{"formula": "HgZn3S2Se2", "sg": "Amm2, No. 38", "case": "-1% isotropic strain within the (010) plane", "xc": "WC", "calculated smallest direct gap [eV]": 0.818}
{"formula": "Al4S3Se3", "sg": "P2/m", "xc": "PBE+D3(BJ)", "calculated smallest direct gap [eV]": 0.604}
{"formula": "ideal β-cristobalite germanium dioxide", "case": "-1% isotropic strain within the (110) plane", "xc": "PBE+D3(BJ)", "calculated smallest direct gap [eV]": 2.561, "expt.": "unstrained GeO2 (rutile, P42/mnm): band gap = 4.68 eV (10 K, optical absorption)"}
{"formula": "SnSi7", "sg": "P-43m, No. 215", "xc": "DFT-HSE06", "calculated smallest direct gap [eV]": 0.773}
{"formula": "SnPtS2Se2", "sg": "P3m1, No. 156", "xc": "PBE+D3(BJ)", "remark": "doubtful: the gap is so narrow that the bands may be crossed or inverted", "calculated smallest direct gap [eV]": 1.036}
{"formula": "MgCdZn2O4", "sg": "Cm", "xc": "HSE06@PBE", "calculated smallest direct gap [eV]": 2.331}
{"formula": "chalcopyrite lithium indium diselenide", "sg": "I-42d, No. 122", "xc": "PBE+D3(BJ)", "calculated smallest direct gap [eV]": 1.628, "expt.": "LiInSe2 (orthorhombic, Pna21): band gap = 2.86 eV (direct)"}
{"formula": "Cd2ZnTe3", "sg": "Cmc21, No. 36", "xc": "DFT-PBE", "calculated smallest direct gap [eV]": 0.755}
{"formula": "Pb2TiSnO6", "sg": "Pmm2, No. 25", "xc": "WC", "calculated smallest direct gap [eV]": 1.821}
{"formula": "Ag4ClI3", "sg": "P3m1, No. 156", "case": "uniaxially strained by -1% along [11-20]", "xc": "PBE+D3(BJ)", "calculated smallest direct gap [eV]": 1.080}
{"formula": "CaSnF6", "sg": "R-3, No. 148", "xc": "revPBE", "calculated smallest direct gap [eV]": 4.957}
{"formula": "GeSiN2O", "sg": "Cm, No. 8", "case": "+3% strain along the [010] axis, no transverse cell relaxation", "xc": "HSE06@PBE", "calculated smallest direct gap [eV]": 4.624}
{"formula": "InSc2N3", "sg": "Immm, No. 71", "case": "at the lattice parameters of YSc2N3", "xc": "PBE0", "calculated smallest direct gap [eV]": 3.541}
{"formula": "Ga3AlN4", "sg": "Pm, No. 6", "case": "at 15 gigapascals", "xc": "HSE06@PBE", "calculated smallest direct gap [eV]": 4.319, "expt.": "Ga3AlN4 (alloy, P63mc): band gap = 3.95 eV (film, 106 nm, 300 K, spectroscopic ellipsometry)"}
{"formula": "titanium dioxide (TiO2)", "sg": "P6222, No. 180", "xc": "r2SCANh", "calculated smallest direct gap [eV]": 4.882, "expt.": "TiO2 (anatase, I41/amd): smallest direct gap = 3.5 eV"}
{"formula": "strontium hafnate (SrHfO3)", "sg": "Cmcm, No. 63", "xc": "PBE0@PBE", "calculated smallest direct gap [eV]": 6.559, "expt.": "SrHfO3 (Pnma): band gap = 6.1 eV (film, spectroscopic ellipsometry)"}